Experiment gives KCoO2 (P4/nmm) a volume of 14.36 Å³/atom (diffraction).
Q: What does r2SCAN+rVV10 give for KCoO2 (P4/nmm, tetragonal) (remark: not the ground state)?
A: The volume is 14.1 Å³ per atom.

Q: What does WC give for CaMn2NAs (Cmcm, orthorhombic)?
A: The net magnetic moment is 0.00 μB per atom.

Task: estimate the HSE06 hybrid DFT result for MnSn4 (Fmmm).
Answer: formation energy 0.10 eV per atom

Q: What does DFT-LDA give for Cs2K3NaH4Br2 (Amm2, orthorhombic)?
A: The volume is 28.8 Å³ per atom.

Q: What does DFT (PBEsol) give for Ti3NiRh2 (P4/mmm)?
A: The bulk modulus is 198 GPa.

Task: estimate the DFT (PBEsol) result for V4W (R-3m, rhombohedral) (pressurized to 12 GPa).
Answer: volume 12.8 Å³ per atom

Task: estimate the HSE06+D3 result for Sn2SiS2Se4 (P3m1, trigonal) (remark: without LO-TO splitting).
Answer: highest zone-center phonon frequency 468 cm⁻¹

Task: estimate the DFT (PBEsol) result for PbCd3S4 (Cm).
Answer: shear modulus (Hill average) 12.39 GPa, Young's modulus (Hill average) 33.52 GPa, Poisson's ratio (Hill average) 0.352, longitudinal speed of sound in a polycrystal 3.129 km/s and transverse speed of sound in a polycrystal 1.494 km/s

Q: What does BLYP give for SrMg6InGa (P4mm)?
A: The volume is 25.9 Å³ per atom.

Q: What does PBEsol+D3 give for AlB2N3 (P3m1) (at 10 GPa)?
A: The volume is 7.1 Å³ per atom.

Task: estimate the DFT (PBEsol) result for scandium monogermanide (ScGe) (Pnma, orthorhombic).
Answer: volume 18.6 Å³ per atom

Q: What does HSE06 hybrid DFT give for CaReF6 (R-3, rhombohedral) (biaxial ε∥ = +2%, (11-20) plane)?
A: The volume is 19.0 Å³ per atom.

Q: What does SevenNet-0 (machine-learned potential) give for CaNiZn4 (P-6m2, hexagonal)?
A: The formation energy is -0.28 eV per atom.

Task: estimate the DFT (PBEsol) result for CdHg3S3Se (R3m, rhombohedral).
Answer: shear modulus (Hill average) 15.49 GPa, Young's modulus (Hill average) 42.67 GPa, elastic constant C11 84.12 GPa, elastic constant C12 47.30 GPa, elastic constant C13 41.95 GPa and elastic constant C33 90.25 GPa

Task: estimate the HSE06 hybrid DFT result for spinel cadmium indate (Fd-3m, cubic) (+1% strain applied along the [001] axis).
Answer: lowest optical phonon at the zone centre (negative if imaginary) 89.35 cm⁻¹

Task: estimate the HSE06+BSE result for La2VAsO8 (I-4m2, tetragonal) (remark: doubtful).
Answer: binding energy of the lowest direct exciton 1.636 eV, energy of the lowest bright exciton 3.884 eV and refractive index at 589 nm with excitons 2.002

In experiments on unstrained HfO2 (monoclinic, P21/c), the band gap is 5.7 eV.
Task: estimate the DFT-LDA result for cotunnite hafnium oxide (Pnma, orthorhombic) (biaxial ε∥ = +2.4%, (001) plane).
Answer: computed band gap 3.29 eV

Q: What does DFT (PBEsol) give for LaSc2InN (P4/mmm, tetragonal)?
A: The density of states within about 0.4 eV of the Fermi level is 0.598 states/eV per atom and the highest zone-centre vibration of the computed cell is 449.9 cm⁻¹.

Task: estimate the DD-r2SCANH+SOC result for scheelite strontium tungstate (I4_1/a, tetragonal).
Answer: computed smallest direct gap 7.553 eV

Q: What does PET-OMat-S (machine-learned potential) give for In3Ga2AlAs6 (P-4m2, tetragonal)?
A: The formation energy is -0.29 eV per atom.

Q: What does PET-OMAD-S (machine-learned potential) give for TaV3C2N2 (P3m1)?
A: The bulk modulus is 307 GPa.

Task: estimate the r2SCAN+SOC result for AgPdSn2 (P4/mmm, tetragonal).
Answer: volume 20.5 Å³ per atom

Task: estimate the HSE06 hybrid DFT result for TiTaN2 (Pmmn, orthorhombic) (remark: doubtful: it includes the strain energy of another functional's geometry).
Answer: formation energy -1.47 eV per atom

Measurements on unstrained CuInS2 (chalcopyrite, I-42d) find a band gap of 1.55 eV (single crystal, optical absorption).
Task: estimate the HSE06 hybrid DFT result for chalcopyrite CuInS2 (I-42d) (+3% biaxial strain in the (001) plane, other dimensions held).
Answer: computed smallest direct gap 1.059 eV

Q: What does r2SCAN+SOC give for Ga6P2AsSb3 (P3m1, trigonal) (+1.2% strain applied along the [0001] axis)?
A: The volume is 25.0 Å³ per atom.

Task: estimate the HSE12s result for LaCo2As2 (Fmmm, orthorhombic).
Answer: density of states within about 0.4 eV of the Fermi level 0.281 states/eV per atom, spin polarisation near the Fermi level 5.28 % and largest spin moment on one atom 2.025 μB

Q: What does DFT (PBEsol) give for Ag2NaInBr4 (P2/m, monoclinic)?
A: The lowest optical phonon at the zone centre (negative if imaginary) is 23.11 cm⁻¹, the mean electronic relative permittivity is 5.797 and the long-wavelength refractive index (mean over directions) is 2.408.

Task: estimate the OFR2 result for MgCd2WO6 (R3, rhombohedral) (pressurized to 10 GPa).
Answer: computed band gap 2.66 eV

Task: estimate the MS-PBEl result for VTa4MoC6 (P-3m1).
Answer: volume 10.6 Å³ per atom

Q: What does HSE12s give for LuHfZr2 (Cmmm, orthorhombic)?
A: The computed band gap is 0.00 eV.

Q: What does PET-OMat-S (machine-learned potential) give for CrSnGe (I4mm, tetragonal)?
A: The volume is 16.5 Å³ per atom.

Q: What does AM05 give for SrCaO4 (C2, monoclinic)?
A: The volume is 13.8 Å³ per atom.